DFT results

compound	space group	case	theory	atomic volume [Å³ per atom]	experiment
NaBeAs	P-6m2	-	PET-OMAD-S (machine-learned potential)	19	NaBeAs (P63/mmc): volume = 18.85 Å³/atom (diffraction)
B2 YAg	-	-	BLYP	25	volume = 23.70 Å³/atom (diffraction)
LuScSe2O6F2	Pm	-	SevenNet-0 (machine-learned potential)	15	-
ScInAlN<sub>3</sub>	P3m1	(0001)-plane biaxial strain: +2%	r2SCAN meta-GGA	11	-
SnGeO4	I-4m2	at 10 GPa	r2SCAN meta-GGA	11	-
half-Heusler titanium cobalt antimonide	-	(001)-plane biaxial strain: -0.75%	PET-MAD-S 1.6 (machine-learned potential)	16	-
La2PtSi3	C2	-	r2SCAN meta-GGA	22	-
B-vanadium pentoxide	C2/c	-	N12	10	V2O5 (Pmmn): volume = 12.91 Å³/atom (diffraction)
MgPbSn<sub>2</sub>Te<sub>4</sub>	P2/m	-	DFT (PBEsol)	31	-
Mg<sub>3</sub>ZnO<sub>4</sub>	Pmmm	(001)-plane biaxial strain: +2.4%	DFT (PBEsol)	10	-
LaY<sub>2</sub>LuO<sub>6</sub>	P3m1	-	r2SCAN+D3(BJ)	14	-
Al3GaO4	P1	+1.2% uniaxial strain along [001]	PET-MAD-S 1.6 (machine-learned potential)	15	-
calcium pyrotantalate (Ca<sub>2</sub>Ta<sub>2</sub>O<sub>7</sub>)	Fd-3m	uniaxial strain ∥ [111]: -4.5%	r2SCAN+SOC	13	unstrained Ca2Ta2O7 (Fd-3m): volume = 12.67 Å³/atom (diffraction)
BaSrMgB<sub>2</sub>S<sub>6</sub>	Cm	(100)-plane biaxial strain: +2%	PET-MAD-S 1.6 (machine-learned potential)	22	-
NbPd<sub>2</sub>Sn	Fm-3m	-	WC	17	-
Ba<sub>2</sub>SrMn<sub>2</sub>O<sub>8</sub>	R-3m	(0001)-plane biaxial strain: -0.75%	r2SCAN meta-GGA	15	-
Rb<sub>2</sub>VF<sub>4</sub>	I4/mmm	(001)-plane biaxial strain: +0.5%	r2SCAN meta-GGA	17	-
AgCuSb	F-43m	(001)-plane biaxial strain: -1.5%	HSE06 hybrid DFT	20	-
Na<sub>3</sub>Ag<sub>2</sub>F<sub>4</sub>Br	Cm	-	r2SCAN+D3(BJ)	16	-
TaRh<sub>2</sub>Al<sub>3</sub>	P4mm	-	DFT (PBEsol)	14	-
Zr<sub>4</sub>Ta<sub>4</sub>Al<sub>3</sub>Ga	Amm2	-	PET-OMAD-S (machine-learned potential)	19	-
V<sub>2</sub>Se	P4/nmm	-	vdW-DF3-opt1	16	-
Sn2GeSi	P-4m2	at 8 GPa	GFN1-xTB (tight binding)	25	-
BaCoAsO<sub>6</sub>	P312	-	DFT (PBEsol)	13	-